Calculated properties

compound, symmetry, case, experimental value, functional, remark, result
Al2InP3, P3m1, "point defect Vac_Al^{0} (site 1 of 4), 48-atom simulation cell", -, PBEsol, "doubtful: the moment doesn't fit the electron count, so bands are partly filled on this k-mesh", calculated widest gap near the Fermi level 1.071 eV; calculated gap between filled and empty levels 0.000 eV
HgCs2ClBr3, Immm, -, -, HSE06, -, calculated widest gap near the Fermi level 2.195 eV; calculated gap between filled and empty levels 2.195 eV
calcium orthostannate, Imma, -, Ca2SnO4 (Pbam): band gap 5.05 eV, HSE06, -, calculated widest gap near the Fermi level 3.773 eV; calculated gap between filled and empty levels 3.773 eV
CdBaOSe, P63mc, "point defect Al_Cd, site fraction 1/8", -, HSE06, "doubtful: the k-mesh, or the interpolation on it, may be too coarse", calculated widest gap near the Fermi level 1.981 eV
Al4Ga2InP7, Imm2, -, -, HSE06, -, calculated widest gap near the Fermi level 2.160 eV; calculated gap between filled and empty levels 2.160 eV
NbGaBa2O6, P4/mmm, "point defect F_O (next to 1 Ga and 1 Nb), site fraction 1/24", -, LC-ωPBE, "doubtful: the k-mesh, or the interpolation on it, may be too coarse", calculated widest gap near the Fermi level 2.942 eV; net spin moment of the cell 0.500 μB; largest spin moment on one atom 0.220 μB
SnInBaH, P3m1, "point defect Ga_In, 11.1% Ga doping", -, r²SCAN, -, calculated widest gap near the Fermi level 0.551 eV; calculated gap between filled and empty levels 0.551 eV
monoclinic LaTaO4, P21/c, "Sc substituting for Ta, 1 in 4", -, SCAN0, doubtful, calculated widest gap near the Fermi level 3.047 eV
lithium fluorosulfonate, C2/m, -, -, HISS, -, calculated widest gap near the Fermi level 9.329 eV; calculated gap between filled and empty levels 9.329 eV
delafossite ScCuO2, R-3m, "Au substituting for Cu, 12.5% Au", "undoped ScCuO2 (3-layer polytype, R-3m): optical gap 3.88 eV (powder, UV-vis absorption spectra)", B1WC, -, calculated widest gap near the Fermi level 3.440 eV; calculated gap between filled and empty levels 3.440 eV
Ca4IrO6, R-3c, "In substituting for Ca (8-fold site), 1 in 16", -, HSE06, -, calculated widest gap near the Fermi level 1.639 eV; calculated gap between filled and empty levels 0.248 eV; net spin moment of the cell 3 μB; largest spin moment on one atom 0.560 μB
RuLuNaH6, F-43m, -, -, r²SCANh, -, calculated widest gap near the Fermi level 3.806 eV; calculated gap between filled and empty levels 3.806 eV